DFT results

Pb3Sn2S3Se2 (space group I4mm) | DFT (PBEsol) | mean atomic volume 26.0 Å3/atom
Ga2Al3BSb5As (space group Cm) | DFT (PBEsol) | mean atomic volume 25.8 Å3/atom
KHI2 (space group I4/mcm) | DFT-LDA | mean atomic volume 30.6 Å3/atom
ordered In0.5Al0.5P0.75As0.25 (space group Cm) | PET-MAD-S 1.6 (machine-learned potential) | mean atomic volume 23.6 Å3/atom
AlGaSiO5 (space group Cmc21) | r2SCAN meta-GGA | mean atomic volume 9.6 Å3/atom
sodium lithium ruthenium oxide (Na2Li3RuO4) (space group C2) | HSE06 hybrid DFT | mean atomic volume 11.7 Å3/atom
BaCa2PSb (space group P4mm) | SCAN+rVV10 | mean atomic volume 37.7 Å3/atom
LaCo2Ga5 intermetallic (space group Immm) | r2SCAN+rVV10 | mean atomic volume 16.6 Å3/atom
Mn5B2Ga (space group I4/mcm) | r2SCAN meta-GGA | mean atomic volume 10.8 Å3/atom
Ga6AlBP4Sb4 (space group Cm) | DFT (PBEsol) | mean atomic volume 22.9 Å3/atom
D019 WCo3 (space group P63/mmc) | optPBE-vdW | mean atomic volume 11.6 Å3/atom [measured: volume = 11.69 Å³/atom (diffraction)]
lanthanum iron aluminum silicide (La3FeAl3Si2) (space group P-62m) | r2SCAN+rVV10 | mean atomic volume 21.4 Å3/atom
ordered PdNiSn0.25Ge0.75 (space group Fmm2) | r2SCAN meta-GGA | mean atomic volume 14.1 Å3/atom
NbRh intermetallic (space group P21/m) | DFT (PBEsol) | mean atomic volume 15.5 Å3/atom [measured: NbRh (P4/mmm): volume = 15.38 Å³/atom (diffraction)]
cadmium niobium oxide (CdNb2O6) (space group P-31m) | r2SCAN meta-GGA | mean atomic volume 12.8 Å3/atom
tantalum hafnium boride (Ta4HfB6) (space group P2/m) | r2SCAN meta-GGA | mean atomic volume 10.9 Å3/atom
rhodium silicide (Rh2Si) (space group Pnma) | r2SCAN meta-GGA | mean atomic volume 13.1 Å3/atom
CoCu2Al2 intermetallic (space group I4/mmm) | DFT (PBEsol) | mean atomic volume 12.8 Å3/atom
Co2Sn3 intermetallic (space group P63/mmc) | r2SCAN meta-GGA | mean atomic volume 18.3 Å3/atom
MgIn2Ga intermetallic (space group I-4m2) | DFT (PBEsol) | mean atomic volume 22.0 Å3/atom
Fe6AlGa (space group Amm2) | PET-OMat-S (machine-learned potential) | mean atomic volume 12.1 Å3/atom
ordered Zr0.5Ti0.5NiGe (space group P-4m2) | r2SCAN+rVV10 | mean atomic volume 15.7 Å3/atom
LaPu2B6C3 (space group R-3m) | PET-OMat-S (machine-learned potential) (remark: not the ground state) | mean atomic volume 11.8 Å3/atom
CoPt3Al4 intermetallic (space group Im-3m) | r2SCAN meta-GGA | mean atomic volume 13.8 Å3/atom
TaNb2Ge6 (space group C222) | DFT (PBEsol) | mean atomic volume 15.9 Å3/atom
ordered CdSe0.5Te0.5 (space group I-42d) | r2SCAN meta-GGA | mean atomic volume 31.9 Å3/atom
titanium vanadium selenide (Ti2VSe6) (space group C2/m) | vdW-DF2 | mean atomic volume 24.8 Å3/atom
ordered FeAsTe0.25Se0.75 (space group P1) | HSE06 hybrid DFT | mean atomic volume 16.1 Å3/atom
titanium vanadium germanide (TiV2Ge2) (space group P4/mbm) | DFT (PBEsol) | mean atomic volume 14.3 Å3/atom
strontium bismuth oxide (SrBiO3) (space group R3) | MACE-MPA-0+D3(BJ) (machine-learned potential) | mean atomic volume 16.6 Å3/atom [measured: SrBiO3 (P21/c): volume = 15.38 Å³/atom (diffraction)]
ordered CaAg2Sn0.5Ge1.5 (space group Amm2) | PET-OMat-S (machine-learned potential) | mean atomic volume 22.1 Å3/atom
Co5Cu2 (space group Immm) | DFT (PBEsol) | mean atomic volume 10.6 Å3/atom